Formula & Space group & Case & Method & Remark & Result & experimental value \\
\hline
ordered In$_{0.25}$Ga$_{0.375}$Al$_{0.375}$P & P3m1 & - & r2SCANh & - & theoretical smallest direct gap 1.975 eV & - \\
Ba2 O6 Pb1 U1 & Fm$\bar{3}$m & - & r2SCAN meta-GGA & - & theoretical smallest direct gap 1.213 eV & - \\
Ba$_{2}$In$_{2}$O$_{5}$ (barium indium oxide) & Ima2 & -0.5% equibiaxial strain in (001) & DFT (PBEsol) & - & theoretical band gap E$_{g}$ 0.96 eV & Ba2In2O5 (Ima2): optical gap 2.94 eV (at an unstated temperature, by diffuse reflectance spectroscopy, on a polycrystal) \\
Se3 Te2 & Cc & +3.6% equibiaxial strain in (001) & rev-vdW-DF2 & - & cell volume per atom 36.7 Å^3/atom & - \\
Ga4TeSe3 & Cm & +2.4% uniaxial strain along [010] & PET-OMat-S+D3(BJ) (machine-learned potential) & - & cell volume per atom 26.3 Å^3/atom & - \\
C2H3P & Cmc21 & - & DFT-LDA & - & cell volume per atom 11.4 Å^3/atom & - \\
ordered Ge$_{1.5}$Si$_{1.5}$N$_{4}$ & R3 & -1.5% axial strain in the [0001] direction & HSE06 hybrid DFT & - & theoretical smallest direct gap 4.901 eV; energy relative to the unstrained structure 3.629 meV atom⁻¹; applied uniaxial stress (σ > 0 for tension) -7.228 GPa & - \\
Be2Zn3Se5 & R3m & - & DFT (PBEsol) & - & ΔH$_{f}$ -0.68 eV atom⁻¹ & - \\
PbCd3S3Se & R3m & - & LAK & doubtful: it includes the strain energy of another functional's geometry & ΔH$_{f}$ -0.80 eV atom⁻¹ & - \\
Ge3C4 & C2/m & - & DFT (PBEsol) & - & m$_{e}$* 0.36 m_e & - \\
CrAu3 & Pm-3m & - & DFT-LDA & - & C$_{12}$ 165.7 GPa; C$_{44}$ 37.26 GPa; largest on-site spin moment 3.740 μ_B; MAE per atom (> 0 for easy axis) 0.000 meV atom⁻¹; magnetocrystalline anisotropy energy per unit volume (positive values favor an easy axis) 0.000 MJ/m³; m$_{L}$ (most magnetic element) -0.018 μ_B & - \\
HfZrTaSe6 & Cm & on the lattice of HfZrTaS6 & HISS & - & N(E) within ~0.2 eV of E$_{F}$ 0.212 states/eV per atom & - \\
Ce2 In8 Pd1 & P4/mmm & +3% axial strain in the [100] direction & PET-OMat-S (machine-learned potential) & - & cell volume per atom 25.6 Å^3/atom & - \\
Co8 Fe1 & I4/mmm & - & r2SCAN-L & - & magnetic moment per atom 1.76 μB/atom & - \\
Ca1 In9 Ir2 & P6/mmm & - & vdW-DF-cx & - & N(E) within ~0.4 eV of E$_{F}$ 0.324 states/eV per atom & - \\
chalcopyrite-type zinc tin antimonide & - & -3% equibiaxial strain in (110) & HSE06 hybrid DFT & - & out-of-plane strain ε$_{⊥}$ for the (110) orientation 2.023 % & - \\
Lu5 Ni2 Ru4 Y1 & I4/mmm & - & PET-OMat-S (machine-learned potential) & - & ΔH$_{f}$ -0.46 eV atom⁻¹ & - \\
Ga2SeS & Cm & - & rev-vdW-DF2 & - & theoretical band gap E$_{g}$ 0.89 eV & - \\
PN2Cl5 & P1 & - & SCAN+rVV10 & - & theoretical band gap E$_{g}$ 3.26 eV & - \\
Pb$_{2}$ZnWO$_{6}$ (lead zinc tungstate) & I4/m & at p = 12 GPa & DFT (PBEsol) & - & cell volume per atom 11.8 Å^3/atom & - \\
SnO2 & C2/m & - & r2SCAN meta-GGA & - & bulk modulus B 140 GPa & SnO2 (cassiterite, P42/mnm): bulk modulus 200 GPa (isothermal) \\
Ag4 Pt1 & R$\bar{3}$m & - & BEEF-vdW & - & ΔH$_{f}$ -0.02 eV atom⁻¹ & - \\
LaCoAs & I41md & on the lattice of LaPtAs & PBEsol+DMFT & - & long-time d-shell moment in the paramagnet (maximum over sites) 0.824 μ_B; largest instantaneous d-shell magnetic moment 1.591 μ_B; quasiparticle mass renormalisation 2.288 & - \\
CsRbBrI & P4/mmm & -3% uniaxial strain along [100] & optB88-vdW & without LO-TO splitting & highest Γ-point phonon frequency 96 1/cm & - \\